Relaxed structures from a DFT study of Si (Fd-3m) with O on 3.12% of the Si sites (1.5×10²¹ cm⁻³); periodic array of neutral dopants, at the undoped r2SCAN lattice

They can include metastable forms, forms that only their symmetry keeps from distorting, and reference structures, such as a clean host or a free molecule. Many lattices were held, and may come from another functional.

A doped cell (Si31O), relaxed in r2SCAN on the undoped crystal's lattice:
{"group": "Fmm2", "cell": {"a": 15.399, "b": 15.399, "c": 10.889}, "sites": [["O", "4a", 0, 0, 0.3998], ["Si", "4a", 0, 0, 0.0002], ["Si", "8b", 0.25, 0.25, 0.4997], ["Si", "8c", 0, 0.1056, 0.637], ["Si", "8c", 0, 0.1326, 0.1186], ["Si", "8c", 0, 0.2343, 0.5022], ["Si", "8d", 0.1059, 0, 0.3593], ["Si", "8d", 0.1336, 0, 0.8829], ["Si", "8d", 0.2329, 0, 0.4995], ["Si", "16e", 0.1241, 0.2469, 0.3758], ["Si", "16e", 0.1248, 0.124, 0.7572], ["Si", "16e", 0.1253, 0.1266, 0.2423], ["Si", "16e", 0.2458, 0.1247, 0.6249]]}

A doped cell (Si31O), relaxed in r2SCAN on the undoped crystal's lattice:
{"group": "R3m", "cell": {"a": 15.399, "c": 9.43}, "sites": [["O", "3a", 0, 0, 0.1744], ["Si", "3a", 0, 0, 0.4982], ["Si", "9b", 0.0013, 0.5007, 0.5015], ["Si", "9b", 0.0014, 0.5007, 0.2502], ["Si", "9b", 0.0723, 0.1446, 0.1654], ["Si", "9b", 0.082, 0.1641, 0.9168], ["Si", "9b", 0.1655, 0.0828, 0.5826], ["Si", "9b", 0.1677, 0.0839, 0.8321], ["Si", "18c", 0.0844, 0.4138, 0.1662], ["Si", "18c", 0.091, 0.4233, 0.9159]]}
